trigonal Sc<sub>2</sub>TeO<sub>6</sub> (P321) by r²SCAN → atomic volume 11.8 Å^3/atom
orthorhombic Sc<sub>2</sub>Si (Pnma) by r²SCAN → majority-minus-minority spin polarisation of the current 15 %, min. plasma freq. over all directions 1.26 eV, intraband plasma frequency maximised over crystal directions 2.24 eV, ρλ product 39.8 10⁻¹⁶ Ω m², minimum ρλ over the transport axes 27.8 10⁻¹⁶ Ω m², resistivity–mean free path product along the least favorable axis 67.1 10⁻¹⁶ Ω m²
trigonal Y<sub>2</sub>O<sub>2</sub>(CN<sub>2</sub>) (P-3m1) by r²SCAN → D<sub>calc</sub> 4.26 g/cm3, signed distance to the hull of all other phases (positive above) -65 meV atom⁻¹, cohesive energy per atom 6.84 eV/atom
olivine-type LiScSiO<sub>4</sub> by r²SCAN → lattice thermal conductivity along the a axis at room temperature from the Boltzmann transport equation with r2SCAN 3.99 W/(m·K), component of the lattice thermal conductivity tensor along b at room temperature (DFT-r2SCAN, BTE) 5.47 W/(m·K), lattice thermal conductivity along [001] at room temperature obtained by solving the BTE with r2SCAN force constants 4.94 W/(m·K), mean free path above which phonons carry half of the heat at room temperature (Boltzmann transport, r²SCAN) 25.4 nm, direction-averaged phonon thermal conductivity of the isotopically pure crystal at room temperature from the Boltzmann transport equation with r2SCAN 4.83 W/(m·K), four-phonon scattering fraction for heat-carrying modes at room temperature from the Boltzmann transport equation with r2SCAN 10.5 %
HgMoO4 (C2/c) by HSE06, with r2SCAN's spin-orbit correction → calculated photodiode E<sub>g</sub> 3.53 eV
ZnBe2Se3 (Imm2) by HSE06 → calculated minimum direct energy gap 3.57 eV, D<sub>calc</sub> 4.69 g/cm3, signed distance to the hull of all other phases (positive above) 19 meV atom⁻¹
tetragonal K<sub>3</sub>Ta(O<sub>2</sub>)<sub>4</sub> (I-42m) by DD-r2SCANH with spin-orbit coupling → offset of the lowest direct gap above the band gap computed with DD-r²SCANH 0.15 eV
tetragonal Zn<sub>2</sub>GeS<sub>4</sub> (I-42m) by Boltzmann equation in the hybrid HSE06 → proportion of lattice thermal conductivity due to interband phonon tunnelling at room temperature (Boltzmann transport, HSE06) 0.65 %, κ<sub>L</sub> anisotropy (max/min) at room temperature from the HSE06 phonon BTE 1.62, lowest directional lattice thermal conductivity at room temperature from the Boltzmann transport equation with HSE06 10.49 W/(m·K), average phonon linewidth-to-frequency ratio at room temperature from the Boltzmann transport equation with HSE06 1.46 %, directionally averaged HSE06 κ<sub>L</sub> at room temperature 12.7 W/(m·K)
monoclinic NaH<sub>3</sub>Se<sub>2</sub>O<sub>6</sub> (P2<sub>1</sub>/c) by HSE06 → calculated band gap 5.72 eV [measured: optical gap = 4.95 eV (α, single crystal, 293 K, optical absorption edge)]
rhombohedral Ge<sub>3</sub>Te<sub>4</sub> (R-3m) by HSE06+D3 → calculated band gap 0.00 eV
tetragonal MgGa<sub>2</sub>SiN<sub>4</sub> (I-42m) by HSE06 → HSE06 minimum same-k energy spacing from the lowest conduction band to the next near the conduction band minimum (up to 5 eV) 0.37 eV
Mn2TiO4 (P4322) by r2SCAN+U, with HSE06's ε∞ → static dielectric constant ε<sub>0</sub> 19.1
Fe2O(PO4) (C2/c) by r2SCAN+U → D<sub>calc</sub> 4.11 g/cm3, signed distance to the hull of all other phases (positive above) 2 meV atom⁻¹ [measured: Fe2O(PO4) (α, Pnma): density = 4.039 g/cm³ (single crystal)]
monoclinic Y<sub>2</sub>ZnSi (P2<sub>1</sub>/m) by r²SCAN → formation energy from the elements -0.66 eV/atom
trigonal BaNi<sub>2</sub>F<sub>6</sub> (P-31m), temperature: 300 by HSE06 (remark: without scattering by spins) → HSE06 BTE lattice thermal conductivity κ<sub>L</sub> in the best-conducting direction at room temperature 3.39 W/(m·K), average isotopically pure lattice thermal conductivity at room temperature (BTE, HSE06) 3.18 W/(m·K), a-axis lattice thermal conductivity at room temperature (BTE, HSE06) 3.39 W/(m·K), BTE-calculated LTC along the b axis at room temperature using HSE06 3.39 W/(m·K), HSE06 lattice thermal conductivity κ<sub>lat</sub> in the c direction at room temperature from the phonon Boltzmann equation 2.73 W/(m·K)
trigonal Rh<sub>3</sub>Cu<sub>2</sub>Sb (P-3m1) by r²SCAN → D<sub>calc</sub> 11.02 g/cm3, signed distance to the hull of all other phases (positive above) 0 meV atom⁻¹, cohesive energy per atom 4.65 eV/atom, D(E<sub>F</sub>) 0.66 per eV per atom
Ca3AlN3 (P21/c), temperature: 300, mass of: Al, mass: 181.0 by Boltzmann equation in the hybrid HSE06, with Al's mass set to 181 → direction-averaged lattice thermal conductivity κ<sub>lat</sub> at room temperature from the HSE06 phonon BTE with one element's atomic mass altered 3.34 W/(m·K), κ<sub>L</sub> along the highest-κ<sub>L</sub> direction with one element's mass modified (BTE, HSE06, 300 K) 3.47 W/(m·K), phonon thermal conductivity κ<sub>ph</sub> in the lowest-κ direction at room temperature, from the Boltzmann equation with the HSE06 hybrid functional and a modified mass for one element 3.27 W/(m·K), HSE06 BTE anisotropy factor of κ<sub>lat</sub> (max/min over directions) at room temperature with the mass of one atomic species changed 1.06, directionally averaged lattice thermal conductivity of the isotopically pure crystal at room temperature from the Boltzmann transport equation using HSE06, with an altered atomic mass for one element 3.35 W/(m·K), average fractional linewidth Γ/ω at room temperature from the HSE06 phonon BTE with a fictitious mass for one atomic species 2.56 %
AgHg2InTe4 (I-42m), (101) surface by r²SCAN (remark: perhaps lowered by a distortion) → surface energy σ 0.22 J m-2
monoclinic ScV<sub>2</sub>O<sub>6</sub> (P2<sub>1</sub>/c) by r2SCAN+U → rigidity modulus 67 GPa, elastic modulus 176 GPa
NaGe3SbTe5 (Cm) by r2SCAN+rVV10 → D<sub>calc</sub> 5.80 g/cm3, signed distance to the hull of all other phases (positive above) 34 meV atom⁻¹, cohesive energy per atom 3.09 eV/atom
Pd5SnSe2 (I4/mmm) by r²SCAN → incompressibility 40 GPa
hexagonal Ba<sub>3</sub>ScTe<sub>5</sub>(11-20) slab (P6<sub>3</sub>/mcm) by r2SCAN+rVV10 → surface energy σ 0.55 J m-2
monoclinic Si<sub>2</sub>TeSe (Pm) by r2SCAN+rVV10 → atomic volume 24.5 Å^3/atom
Bi24Sb2O41 (P222) by r²SCAN → largest squared coupling factor of the longitudinal thickness mode 0.4 %, piezoelectric charge coefficient d<sub>33</sub> along the direction of its maximum 8.6 pC/N, maximum longitudinal piezoelectric constant e<sub>33</sub> 0.41 C/m², maximum effective transverse piezoelectric coefficient e<sub>31</sub>,f 1.23 C/m², maximum longitudinal piezoelectric voltage coefficient 19.1 mV m/N, (e<sub>31</sub>,f²/ε)_max 2.6 GPa
rhombohedral VMo<sub>2</sub>C<sub>2</sub> (R-3m) by PBEsol → resistivity of a square wire of width 8 nm at room temperature 28.9 μΩ cm
scheelite-type AgReO<sub>4</sub>(112) slab by r2SCAN+rVV10 → ionisation energy 7.27 eV
orthorhombic CuMgGaTe<sub>3</sub> (C222<sub>1</sub>) by r2SCAN+rVV10 → formation energy from the elements -0.53 eV/atom
orthorhombic Cu<sub>2</sub>Ge (Pnma) by r²SCAN → atomic volume 13.2 Å^3/atom
tetragonal BaAu<sub>2</sub>S<sub>2</sub> (I4<sub>1</sub>/amd) by HSE06 → calculated minimum direct energy gap 2.49 eV [measured: band gap = 2.49 eV]
α-Gd<sub>2</sub>Mo<sub>3</sub>O<sub>12</sub>(11-1) slab by r2SCAN+U → surface energy σ 0.51 J m-2
Ca2TaMoO6 (P21/c) by r2SCAN+U → D<sub>calc</sub> 6.14 g/cm3, signed distance to the hull of all other phases (positive above) -35 meV atom⁻¹
orthorhombic U<sub>3</sub>Co<sub>2</sub>Si<sub>7</sub> (Cmmm) by r2SCAN, from the optical spectrum → intraband plasma frequency 1.65 eV